Compound; Space group; Functional; Volume [Å³ per atom]; expt.
Ca2Sb2O7; Imma; SOGGA11; 13; Ca2Sb2O7 (Fd-3m): volume = 12.27 Å³/atom (diffraction)